DFT (LDA) run on Cd₂Sn₂SSe₃ [R3m, #160], -1% (10-10) biaxial strain finished: length of lattice vector c = 38.55 Å, density ρ = 6.630 g cm⁻³, nearest-neighbor distance averaged over all atoms = 2.791 Å, shortest center-to-vertex distance in the Cd coordination polyhedron = 2.708 Å, longest Cd–neighbour distance in the first coordination sphere = 2.826 Å, out-of-plane strain normal to (10-10) = 1.016 %
DFT-PBEsol run on TaNb5C6 [P-6] finished: electronic density of states near the Fermi level (within about 0.4 eV) = 0.553 states/eV per atom
MACE-MPA-0 (machine-learned potential) run on CaCu5-type LaCo₅ [P6/mmm, #191], +0.5% axial strain in the [1-100] direction finished: atomic volume = 14.6 Å^3/atom [lab value: unstrained LaCo5 (P6/mmm): volume = 14.96 Å³/atom (diffraction)]
DFT-PBEsol run on HfTi₂O₆ [C2, #5] (remark: doubtful) finished: atomic volume = 20.9 Å^3/atom
rigid-ion Morse (force field) run on ordered Mg₀.₂₅Zn₀.₇₅O [P3m1, #156], -1% (0001) biaxial strain finished: strain-induced change in total energy = 1.325 meV per atom, mean in-plane stress σ∥ (positive = tensile) = -1.843 GPa
DFT-PBEsol run on 2H-germanium, initial structure: lonsdaleite finished: bulk modulus B0 = 66 GPa [lab value: Ge (phase not stated): bulk modulus = 77 GPa (powder, from equation-of-state fit, energy-dispersive X-ray diffraction)]
PET-OMat-S (machine-learned potential) run on InGaNSb [R3m, #160] finished: formation energy = 0.11 eV per atom
DFT-PBEsol run on ordered Ge₀.₀₆₂₅Si₀.₉₃₇₅ [Amm2, #38] finished: formation energy = 0.01 eV per atom
DFT-PBE run on rutile hafnia finished: softest optical mode frequency at q = 0 (negative if unstable) = 90.44 cm-1
DFT-PBEsol run on wurtzite aluminum nitride, ε = +1% along [0001], all other strain components zero finished: softest optical mode frequency at q = 0 (negative if unstable) = 233.5 cm-1, one-third of the trace of the high-frequency dielectric tensor = 4.586 [lab value: unstrained AlN (P63mc): electronic permittivity = 4.6]
rigid-ion Morse (force field) run on MgNiO₂ [C2/m, #12] finished: Voigt–Reuss–Hill shear modulus = 108.0 GPa, Young's modulus (Voigt–Reuss–Hill average) = 270.0 GPa
DFT-PBEsol run on Zr3P2S3 [P-62m], -0.5% uniaxial strain along [0001] finished: length of lattice vector a = 7.066 Å, length of lattice vector c = 3.525 Å, density ρ = 4.704 g cm⁻³, nearest-neighbor distance averaged over all atoms = 2.552 Å, shortest center-to-vertex distance in the Zr coordination polyhedron = 2.474 Å, longest Zr–neighbour distance in the first coordination sphere = 2.785 Å
DFT-PBEsol run on pyrochlore cadmium pyrotantalate, +4.5% (110) biaxial strain finished: atomic volume = 13.5 Å^3/atom [lab value: unstrained Cd2Ta2O7 (Fd-3m): volume = 12.71 Å³/atom (diffraction)]
PBE+D3(BJ) run on As [Pm-3m] finished: density ρ = 6.404 g cm⁻³, nearest-neighbor distance averaged over all atoms = 2.688 Å, length of lattice vector a = 2.688 Å, smallest separation between any arsenic atom and another atom = 2.688 Å [lab value: As (phase not stated): density = 5.72 g/cm³ (293 K, one allotrope, not named)]
HSE06@PBE run on ordered In₀.₅Al₁.₅O₃ [R3, #146], -1.2% (0001) biaxial strain finished: theoretical smallest direct gap = 5.645 eV
vdW-DF-cx run on Ta₂VP₃ [P-6, #174] finished: c33 = 278.2 GPa, c44 = 72.75 GPa